PBE run on Ag2 As2 S3 Te3 [Cm] finished: energy of formation = 0.02 eV per atom
LDA run on nickel monosilicide, (001) slab, t ≈ 9 Å, outermost Ni atoms replaced with Pt finished: density of states within about 0.2 eV of the Fermi level = 0.324 states/eV per atom
PET-OMAD-S (machine-learned potential) run on In3P2As [I-4m2] finished: energy of formation = -0.20 eV per atom
r2SCAN run on Ni1 Pd1 Si2 [P2₁/m], Sb substitutional on Si (Sb_Si) (6-fold site), substitution level 1/16 finished: density of states within about 0.4 eV of the Fermi level = 0.323 states/eV per atom
PBEsol run on Fe2Ni3, (100) film, about 7 Å thick ({211} on the underlying cubic axes), with Pt for the outermost Fe finished: net moment = 0.99 μB per atom
PBE+D3(BJ) run on Ta1 Te4 V1 [P2/m] finished: mean spacing of the layers = 6.475 Å
Stillinger-Weber (force field) run on (11-20)-oriented hexagonal cadmium sulfide surface, 10.3 Å thick film finished: surface energy = 0.92 J/m²
PBE+D3(BJ) run on ZrMoS4 [P-6m2], As substituting for S (next to 3 Zr), 6.25% As finished: density of states within about 0.4 eV of the Fermi level = 0.302 states/eV per atom
PW91 run on (001)-oriented Ge1 O4 Si1 surface [P-42₁m], 11.1 Å thick film finished: calculated band gap = 1.14 eV
PBEsol run on (010)-oriented α-tin monosulfide surface, 4.0 Å thick film finished: ionization potential = 5.18 eV [experiment: SnS (Pnma): ionisation energy 4.71 eV (single crystal, 300 K, XPS)]
LDA run on Ga5 In1 N6 [P3m1], C substitutional on N (C_N) (site 2 of 6), C doping level: 16.7% finished: lattice constant a = 3.204 Å, lattice constant c = 16.05 Å, mean distance from the doped site to its 4 nearest neighbours = 1.992 Å, change in volume per atom = 1.419 %
PBE+D3(BJ) run on Bi1 Sb1 Te3, Mg substitutional on Sb (Mg_Sb) (5-fold site) in a sheet, substitution level 1/6 (remark: doubtful) finished: work function = 4.25 eV
LDA run on SrAl4 [I4/mmm], (100) surface, 11.0 Å film finished: work function = 3.83 eV [experiment: SrAl4 (body-centred tetragonal, I4/mmm): work function 3.05 eV (film, (001) face, UPS secondary electron cutoff)]
SevenNet-0 (machine-learned potential) run on Ge1 N4 O2 Si2 Zr1 [P1] finished: transverse speed of sound in a polycrystal = 3.425 km/s, elastic Debye temperature = 473.2 K
PBE run on Nb2CN [C2/m] finished: lattice constant a = 13.72 Å, lattice constant b = 3.155 Å, lattice constant c = 6.325 Å, density = 7.921 g/cm³, mean distance to the nearest neighbour = 2.187 Å, β of the conventional cell = 103.3 °
PBEsol run on AlN [F-43m], (110) surface, 7.7 Å film finished: surface energy = 2.45 J/m²